First-principles data

HSE gives Zr3NbN (space group Pm-3m, No. 221) a computed energy gap of 0.00 eV.

EAM (force field) gives MoWPt4 (space group C2/m) (+1.6% biaxial strain in the (100) plane) an energy difference ΔE with respect to the unstrained lattice of 5.621 meV per atom and a direction-averaged in-plane stress σ_ip (positive for tension) of 3.426 GPa.

r²SCAN predicts that HfZr2C2 (space group Immm, No. 71) has a computed energy gap of 0.00 eV.

HSE predicts that MgZrRuRh (space group P4/nmm, No. 129) has a density of states within about 0.4 eV of the Fermi energy of 0.326 states/eV per atom.

GFN1-xTB (tight binding) gives ZnTi2O4 (space group Fd-3m) (+2% biaxial strain in the (111) plane) a density of states within about 0.4 eV of the Fermi energy of 1.309 states/eV per atom, an energy difference ΔE with respect to the unstrained lattice of 3.534 meV per atom and a direction-averaged in-plane stress σ_ip (positive for tension) of 2.321 GPa.

GGA-PBEsol predicts that Cu2Te2Se (space group C2/m, No. 12) has a volume of 21.3 Å³/atom.

MS2 predicts that Pb2Zn2SSe3 (space group R3m) has a computed direct gap E_g,dir of 1.220 eV.

WC predicts that LuCr2AlO6 (space group R3) (remark: doubtful: it includes the strain energy of another functional's geometry) has an E_f of -2.79 eV atom⁻¹.

GGA-PBEsol gives Mo2CoAl3 (space group R-3m, No. 166) a volume of 13.5 Å³/atom.

HSE predicts that Zr4SnC2Se (space group P-6m2) (-0.75% biaxial strain in the (0001) plane) has a density of states within about 0.2 eV of the Fermi energy of 0.312 states/eV per atom, an energy difference ΔE with respect to the unstrained lattice of 1.806 meV per atom and a direction-averaged in-plane stress σ_ip (positive for tension) of -2.200 GPa.

r²SCAN predicts that Na2IrF6 (space group P-31m, No. 162) has a volume of 13.2 Å³/atom.

r²SCAN predicts that NbAlCo (space group P63/mmc, No. 194) (on the lattice of NbRuCo) has a mean nearest-neighbour distance of 2.507 angstrom and an average Al-site bond length (14 nearest neighbors) of 2.755 angstrom.

GGA-PBEsol predicts that CaIr2In2 (space group I4/mmm) has a volume of 21.2 Å³/atom.

MACE-MPA-0 (machine-learned potential) gives ZrTaMo6 (space group Amm2, No. 38) a G_VRH of 89.06 GPa, a VRH Young's modulus of 240.6 GPa, an isotropic Poisson ratio (VRH) of 0.351, an isotropic aggregate V_P of 6.054 km/s, a transverse wave speed c_T in a polycrystalline solid of 2.903 km/s and a Debye temperature Θ_D from the average sound velocity of 380.6 K.

GGA-PBEsol predicts that ordered ScTe0.5S0.5 (space group R3m, No. 160) (+2% biaxial strain in the (10-10) plane, other dimensions held) (remark: doubtful: the k-mesh, or the interpolation on it, may be too coarse) has a density of states within about 0.2 eV of the Fermi energy of 0.234 states/eV per atom and a mean Fermi velocity ⟨v_F⟩ of 2.829 10⁵ m/s.

r2SCAN+D3(BJ) predicts that ZrPtS4 (space group P2/m) (+1% uniaxial strain along [001]) has an electron band mass of 0.45 mₑ.

GGA-PBEsol gives TlRbLi2Te2 (space group P4mm, No. 99) a volume of 29.9 Å³/atom.

HSE predicts that VWB4 (space group Pmmm, No. 47) (-1% uniaxial strain along [100]) has a volume of 8.1 Å³/atom.

r2SCAN+rVV10 gives Ca3Mo2O7 (space group I4/mmm) a density of states within about 0.4 eV of the Fermi energy of 0.386 states/eV per atom.

HISS gives Zr10CrW (space group P-1, No. 2) (-1.6% biaxial strain in the (001) plane) a computed energy gap of 0.00 eV.

LDA gives Co12PdRu3 (space group P-6m2, No. 187) a magnetic moment per atom of 1.01 μB per atom.

r²SCAN gives Y4Rh2Co2BC (space group I4/mmm, No. 139) (-1.5% uniaxial strain along [001]) a density of states within about 0.2 eV of the Fermi energy of 0.363 states/eV per atom, a spin polarization near the Fermi level of -13.60 % and a largest single-site spin moment (m_max) of 0.967 μB.

GGA-PBEsol gives In3CuAl3Ge2 (space group P-62m, No. 189) a density of states within about 0.2 eV of the Fermi energy of 0.432 states/eV per atom.

HSE gives tetragonal SrMoO4 (at 8 GPa) a volume of 13.5 Å³/atom. In the lab, SrMoO4 (I41/a) at ambient pressure shows a volume of 14.64 Å³/atom (298 K, diffraction).

HSE gives RbIF (space group I4/mmm, No. 139) a compression modulus of 18 GPa.

r²SCAN gives VFe4AlSi2 (space group R3m, No. 160) a density of states within about 0.4 eV of the Fermi energy of 0.390 states/eV per atom.

PET-MAD-S 1.6 (machine-learned potential) gives W2S2TeSe (space group Imm2) a compression modulus of 65 GPa.

GGA-PBEsol predicts that Bi8Te3 (space group R-3m) (-0.5% biaxial strain in the (0001) plane) has a volume of 33.9 Å³/atom.

MACE-MPA-0 (machine-learned potential) predicts that Ni2GeSi (space group P21) has a G_VRH of 44.59 GPa, a VRH Young's modulus of 122.2 GPa, an isotropic Poisson ratio (VRH) of 0.370, an isotropic aggregate V_P of 5.373 km/s, a transverse wave speed c_T in a polycrystalline solid of 2.441 km/s and a Debye temperature Θ_D from the average sound velocity of 356.9 K.

OFR2 gives Mn3Sn (space group Fm-3m, No. 225) (-1.5% uniaxial strain along [001]) (remark: not the ground state) a computed energy gap of 0.00 eV. When unstrained Mn3Sn (P63/mmc) is measured, the band gap is 0 eV (a metal, no gap).

PET-OMat-S (machine-learned potential) predicts that TaRhPdZn (space group I-4m2, No. 119) has an E_f of -0.47 eV atom⁻¹.

r²SCAN predicts that BaPdCuGa (space group R3m, No. 160) has a volume of 23.4 Å³/atom.